DFT results

According to an estimate of Ce³⁺'s light (PBEsol ΔSCF and a learned potential's force constants), LaCs$_{3}$H$_{6}$ [Fm$\bar{3}$m] has an estimated Stokes shift of the Ce³⁺ emission of 0.29 eV and an estimated bandwidth of each component of the Ce³⁺ emission doublet at 300 K of 332 meV. According to r2SCAN+rVV10, InSiAsO$_{6}$ [P312] has a magnetic moment of 0.00 μB per atom. At the r²SCAN level, a (101)-oriented surface of La$_{4}$O$_{5}$Te [I$\bar{4}$] shows a surface energy γ of 0.93 J/m^2. At the r²SCAN level, LiAlPO$_{4}$F [P$\bar{1}$] shows an average volume per atom of 9.9 Å³/atom. According to r²SCAN, ZnPt$_{3}$Si$_{5}$ [C2/c] has an average volume per atom of 15.9 Å³/atom. At the r2SCAN+rVV10 level, YCI [C2/m] shows a density ρ of 5.14 g/cm3, a ΔE vs. competing phases of -20 meV/atom, a crystal binding energy relative to isolated atoms of 5.56 eV per atom and a DOS at the Fermi level of 0.33 per eV per atom. According to r2SCAN+rVV10, Y$_{3}$RbF$_{10}$ [Fm$\bar{3}$m] has a formation energy of -4.35 eV per atom. According to GGA-PBEsol, spinel V$_{2}$GaO$_{4}$ [Fd$\bar{3}$m] has a magnetic moment of 0.00 μB per atom. According to r2SCAN+rVV10, Zr$_{6}$Ba$_{2}$BCl$_{17}$ [I4/m] has a formation energy of -2.32 eV per atom. According to r2SCANh, InKTe$_{2}$ [I4/mcm] has an average volume per atom of 35.1 Å³/atom. Experiment gives it a volume of 33.53 Å³/atom (diffraction). At the r²SCAN level, the (0001) surface of Ti3C2Bi [P63/mmc] shows a surface energy γ of 0.49 J/m^2. At the r2SCAN+rVV10 level, Th4AgHg [I422] shows a formation energy of -0.13 eV per atom. According to r²SCAN, AlSF [P3m1] has a density ρ of 2.22 g/cm3 and a crystal binding energy relative to isolated atoms of 4.70 eV per atom. At the r²SCAN level, the (211) surface of HfNi4As2 [P42/mnm] (no spin) shows a surface energy γ of 1.46 J/m^2. At the r2SCAN, with the LDA for the positron, unrelaxed level, cubic antiperovskite Mg$_{3}$AsN (vacancy: N) shows a nitrogen vacancy positron lifetime of 170 ps. At the r²SCAN level, Ta$_{19}$O$_{20}$ [Cmmm] shows an average volume per atom of 12.4 Å³/atom.